{"compound": "CaZn11", "space_group": "Pm-3m", "method": "r2SCAN", "volume [Å³ per atom]": 15.8}
{"compound": "CrTeI", "space_group": "P3m1", "method": "r2SCAN+rVV10", "density [g/cm³]": 5.75, "cohesive energy [eV/atom]": 3.11}
{"compound": "tetragonal Na3SbS4", "space_group": "P-421c", "system": "(110) facet", "method": "r2SCAN", "surface energy [J/m²]": 0.27}
{"compound": "CaCoH3", "space_group": "Pm-3m", "method": "r2SCAN", "volume [Å³ per atom]": 8.8}
{"compound": "Mn2AlGe", "space_group": "I4/mmm", "system": "(112) facet", "method": "r2SCAN", "surface energy [J/m²]": 1.08}
{"compound": "CeTiO4", "space_group": "C2/c", "method": "r2SCAN", "energy of formation [eV per atom]": -3.49}
{"compound": "Ca4HfAs4", "space_group": "P-43n", "method": "r2SCAN", "computed band gap [eV]": 1.90}
{"compound": "GaVO3", "space_group": "C2/c", "method": "r2SCAN+U", "net moment [μB per atom]": 0.00}
{"compound": "TaCo4Ge4", "space_group": "P21", "method": "r2SCAN", "net moment [μB per atom]": 0.00}
{"compound": "PrEuTiO4", "space_group": "Pca21", "method": "r2SCAN+U", "volume [Å³ per atom]": 14.4}
{"compound": "SrSc2O2", "space_group": "P4/mmm", "method": "r2SCAN", "computed band gap [eV]": 0.00}
{"compound": "MnTe", "space_group": "F-43m", "experimental value": "MnTe (F-43m): Young's modulus = 34 GPa (film, nanoindentation on the)", "method": "r2SCAN", "shear modulus [GPa]": 12, "Young's modulus [GPa]": 33}
{"compound": "Cu3SiO3", "space_group": "P1", "method": "r2SCAN", "density [g/cm³]": 4.91, "energy above competing phases [meV/atom]": 89, "cohesive energy [eV/atom]": 4.98, "states at Fermi level [per eV per atom]": 0.12}
{"compound": "Pb2Ta2O7", "space_group": "Cmc21", "system": "(110) facet", "method": "r2SCAN", "surface energy [J/m²]": 0.74}
{"compound": "Ca4NiO5", "space_group": "Pmn21", "method": "r2SCAN+U", "largest atomic moment [μB]": 1.65, "magnetisation [T]": 0.00, "lead of parallel spins over the best other order [meV per magnetic atom]": -9}
{"compound": "Ta5N3", "space_group": "Cm", "method": "r2SCAN", "volume [Å³ per atom]": 13.0}
{"compound": "GeS2", "space_group": "I-4", "experimental value": "GeS2 (amorphous): bulk modulus = 13.5 GPa", "method": "r2SCAN+rVV10", "bulk modulus [GPa]": 12}
{"compound": "FeOs", "space_group": "P4/nmm", "method": "r2SCAN", "shear modulus [GPa]": 130, "Young's modulus [GPa]": 329}
{"compound": "Bi2Se3", "space_group": "Fd-3m", "experimental value": "Bi2Se3 (R-3m): Young's modulus = 70 GPa (film, on c-plane sapphire, approximate, Berkovich nanoindentation)", "method": "r2SCAN+rVV10", "shear modulus [GPa]": 3, "Young's modulus [GPa]": 7}
{"compound": "AlNbMoO7", "space_group": "P213", "system": "no spin", "method": "r2SCAN+rVV10", "volume [Å³ per atom]": 16.9}
{"compound": "Zn4MoN4", "space_group": "P1", "method": "r2SCAN", "density [g/cm³]": 6.08, "energy above competing phases [meV/atom]": 38, "cohesive energy [eV/atom]": 3.69, "states at Fermi level [per eV per atom]": 0.04}
{"compound": "ThCr2Si2C", "space_group": "P4/mmm", "system": "double counting: fixed, bands: r2scan, kelvin: 600", "method": "r2SCAN+DMFT at 600 K with a fixed double counting, paramagnetic", "paramagnet's gap by DMFT [eV]": 0.0, "mass enhancement by DMFT": 1.41, "electronic heat capacity coefficient γ by DMFT, per formula unit [mJ/(mol K²)]": 12.2, "paramagnet's largest lasting local moment along one axis by DMFT [μB]": 0.40, "largest instantaneous local moment along one axis by DMFT [μB]": 1.90}
{"compound": "Ti2AlC MAX phase", "experimental value": "density = 4.1 g/cm³ (211 MAX phase)", "method": "r2SCAN", "density [g/cm³]": 4.04, "energy above competing phases [meV/atom]": -13, "cohesive energy [eV/atom]": 5.93, "states at Fermi level [per eV per atom]": 0.31}
{"compound": "MnRh2O5H", "space_group": "P-6m2", "method": "r2SCAN+rVV10", "energy of formation [eV per atom]": -1.28}
{"compound": "ZrV2O6", "space_group": "Cm", "method": "r2SCAN+U", "shear modulus [GPa]": 75, "Young's modulus [GPa]": 196}
{"compound": "VWCu2", "space_group": "P-3", "method": "r2SCAN", "remark": "the magnetic order is undecided", "largest atomic moment [μB]": 1.60, "magnetisation [T]": 0.02, "size of the spin polarisation at Fermi level [%]": 3}
{"compound": "LiMnAs", "space_group": "P4/nmm", "method": "UppASD on a fit to orders in HSE06", "Néel temperature that the spin dynamics takes [K]": 448, "frequency of the highest magnons at 300 K [THz]": 25.1, "width of the highest magnons' line at 300 K [THz]": 2.8}
{"compound": "Cu2RhO2F", "space_group": "C2/m", "method": "r2SCAN", "volume [Å³ per atom]": 12.2}
{"compound": "YFeCuGe2", "space_group": "P21/m", "system": "(101) facet", "method": "PBEsol", "surface energy [J/m²]": 1.55}
{"compound": "Co3Pt2O7", "space_group": "P3", "method": "r2SCAN", "energy above competing phases [meV/atom]": 87, "cohesive energy [eV/atom]": 4.77, "states at Fermi level [per eV per atom]": 0.23}
{"compound": "Ru3O8", "space_group": "P21/c", "method": "r2SCAN", "volume [Å³ per atom]": 11.6}
{"compound": "hexagonal Mn5Ge3", "space_group": "P63/mcm", "method": "PBEsol", "energy of formation [eV per atom]": -0.06}